Computed values

[AM05] SiO2 (P6222): atomic volume = 13.8 A^3/atom [lab value: volume 13.23 Å³/atom (diffraction)]
[SevenNet-0 (machine-learned potential)] TaWCr2P4 (Amm2) (remark: doubtful: it relaxed to a cell whose proportions differ from the given one's by over 8%): atomic volume = 13.7 A^3/atom